r2SCAN+D3(BJ) run on Cd2Sn3O8 [C2/m] finished: mean electronic relative permittivity = 3.962, long-wavelength refractive index (mean over directions) = 1.991
mBEEF run on TiMn2Si [Fm-3m] (remark: doubtful) finished: density of states within about 0.2 eV of the Fermi level = 0.655 states/eV per atom, mean Fermi velocity = 2.481 10⁵ m/s, spin polarisation near the Fermi level = -99.03 %, largest spin moment on one atom = 1.335 μB
HSE06 run on BeZn3O4 [I-42m], at 2.5 GPa finished: lowest optical phonon at the zone centre (negative if imaginary) = 151.8 cm⁻¹
SOGGA run on BaAgGe [P4/nmm] finished: density of states within about 0.2 eV of the Fermi level = 0.707 states/eV per atom
MACE-MPA-0 (machine-learned potential) run on Al4In2Ag3Li3Se12 [I-4, No. 82] finished: volume = 25.7 Å³ per atom
r2SCAN+rVV10 run on Al3RuMn2 [P4/mmm, No. 123] finished: net magnetic moment = 1.02 μB per atom
MACE-MPA-0 (machine-learned potential) run on Ag4Au3 [Immm, No. 71] finished: formation energy = -0.05 eV per atom
GW (G₀W₀@HSE06) run on RbMg4PAs2 [P4/mmm] finished: calculated band gap = 2.18 eV
PET-MAD-S 1.6 (machine-learned potential) run on Zr3WIn2C2 [P3m1] finished: formation energy = -0.60 eV per atom
r²SCAN run on Ga4P2AsSb [I-4, No. 82] finished: formation energy = -0.40 eV per atom
TASK run on Cu3W4 [P6/mmm, No. 191] finished: calculated band gap = 0.00 eV
PET-OMat-S (machine-learned potential) run on ZrZnBi [I4/mmm] finished: shear modulus (Hill average) = 25.42 GPa, Young's modulus (Hill average) = 66.99 GPa, elastic constant C11 = 81.05 GPa, elastic constant C12 = 51.43 GPa, elastic constant C13 = 46.30 GPa, elastic constant C33 = 103.4 GPa
SevenNet-l3i5 (machine-learned potential) run on strontium hexafluoroplumbate [R-3, No. 148] finished: volume = 20.1 Å³ per atom [experiment: SrPbF6 (P42/mmc): volume = 15.20 Å³/atom (diffraction)]
SCAN run on Mo2TaZr [Fm-3m, No. 225] finished: density of states within about 0.2 eV of the Fermi level = 1.094 states/eV per atom, mean Fermi velocity = 5.363 10⁵ m/s
r²SCAN run on monoclinic nickel tungstate, +2% biaxial strain in the (001) plane, other dimensions held (remark: not the ground state) finished: largest spin moment on one atom = 1.695 μB, energy relative to the unstrained cell = 9.702 meV/atom, mean in-plane stress, positive in tension = 6.952 GPa [experiment: unstrained NiWO4 (P2/c): ordered moment = 2.25 μB (single crystal, for Ni, single-crystal neutron diffraction)]
HSE06 run on NiPdP [P-62m, No. 189], on the lattice of FeNiP finished: calculated band gap = 0.00 eV
PBEsol run on NiVBaP2 [I-4m2, No. 119], +0.8% biaxial strain in the (110) plane finished: density of states within about 0.2 eV of the Fermi level = 0.453 states/eV per atom, spin polarisation near the Fermi level = 50.32 %, largest spin moment on one atom = 0.875 μB, energy relative to the unstrained cell = 1.223 meV/atom, mean in-plane stress, positive in tension = 1.283 GPa
r²SCAN run on SnAl4Ni [P4/mmm, No. 123] finished: density of states within about 0.2 eV of the Fermi level = 0.297 states/eV per atom
SCAN+rVV10 run on WPt3S8 [P-3m1] finished: formation energy = -0.55 eV per atom
M06-SX run on SiSn [P-6m2], +2% biaxial strain in the (0001) plane, other dimensions held finished: calculated smallest direct gap = 0.438 eV
r²SCAN run on Ni3Fe5 [R32, No. 155] finished: formation energy = 0.04 eV per atom
PBEsol run on PtSnSe4 [Imma, No. 74] finished: elastic Debye temperature = 204.2 K
r²SCAN run on antimony(V) oxide [Fdd2, No. 43], +2% biaxial strain in the (001) plane finished: static dielectric constant = 9.2 [experiment: Sb2O5 (phase not stated): static permittivity = 20 (anodic passive film on the metal)]
HSE06 run on Al3GaInN5 [Imm2, No. 44] finished: calculated band gap = 3.21 eV